We ran HSE06 on C18H16BNO4 [Cc] and found that its calculated energy gap is 3.15 eV. We ran GW (G₀W₀@r2SCAN) on Ba₂LaTaO₆ [C2/m] and found that its calculated energy gap is 5.58 eV. When Cs₃GaP₂ [P2₁/c] is calculated with HSE06, the calculated energy gap is 1.80 eV. When Ba₂Ir₃SbO₁₂ [C2] is calculated with HSE06, the calculated energy gap is 1.30 eV. We ran HSE06 on PuBr3-type NdBr₃ (remark: 4f levels left out) and found that its calculated energy gap is 3.65 eV. We ran r2SCAN+rVV10 on Tl₂SiSe₂S [C2/m] and found that its calculated energy gap is 1.90 eV. We ran HSE06 on Cd₂SnCl₈ [I4̄2m] and found that its calculated energy gap is 4.43 eV. We ran HSE06 on CeUPu₂N₄ [P2/m] and found that its calculated energy gap is 0.00 eV. We ran HSE06 on Rb₃Nd₂HoTe₆ [C2/m] (remark: 4f levels left out) and found that its calculated energy gap is 1.92 eV. We ran HSE06 on MgAl₂Te₃Se [P1] and found that its calculated energy gap is 2.94 eV. When Be(NH₃)₂F₂ [P2₁/c] is calculated with r2SCAN+rVV10, the calculated energy gap is 6.78 eV. We ran HSE06 on Y₂FeO₅ [Pnma] and found that its calculated energy gap is 0.69 eV. When TlMnInBr₆ [P3̄1c] is calculated with HSE06, the calculated energy gap is 3.00 eV. When Sc₆Mg₅Ag [Cmmm] is calculated with r2SCAN, the calculated energy gap is 0.00 eV. When CaCuNpSe3 [Cmcm] is calculated with HSE06, the calculated energy gap is 1.16 eV. We ran r2SCAN on WMo₄Al [C2/m] and found that its calculated energy gap is 0.00 eV. We ran HSE06 on Ba₃Be₂[B₄O₉(OH)](BO₃) [Cm] and found that its calculated energy gap is 5.19 eV. We ran r2SCAN+rVV10 on CaBrCl [P3m1] and found that its calculated energy gap is 5.31 eV. When PtTeI₂ [P2₁/m] is calculated with HSE06, the calculated energy gap is 0.14 eV. When Fr₂TlEuF₆ [Fm3̄m] is calculated with HSE06, the calculated energy gap is 3.15 eV. We ran HSE06 on LiZnPS4 [I-4] and found that its calculated energy gap is 3.85 eV. Measurements on it find an optical gap of 3.38 eV (at an unstated temperature). When CsCm₂F₈ [C2/m] is calculated with HSE06, the calculated energy gap is 0.00 eV. We ran HSE06 on Ba2Zn2GeSi [P-6m2] and found that its calculated energy gap is 0.00 eV. We ran HSE06 on KAg₃Cd(CN)₆ [P312] and found that its calculated energy gap is 3.56 eV. When Tl3(B12H12)Cl [R-3m] is calculated with HSE06, the calculated energy gap is 4.97 eV. We ran HSE06 on C36H16F10O2 [P-1] and found that its calculated energy gap is 2.42 eV. When NH4Zn(NH3)PO4 [P21/c] is calculated with HSE06, the calculated energy gap is 6.18 eV. We ran HSE06 on Ca₂CuScO₃Se [P4/nmm] and found that its calculated energy gap is 2.60 eV. When K₄GeO₄ [P1̄] is calculated with HSE06, the calculated energy gap is 4.54 eV. We ran HSE06 on MgMnSnO₄ [Imma] and found that its calculated energy gap is 2.88 eV. We ran r2SCAN on NiPd4Pt [P2/m] and found that its calculated energy gap is 0.00 eV. We ran HSE06 on La₆GeSe₂S₃ [C2/m] and found that its calculated energy gap is 0.00 eV.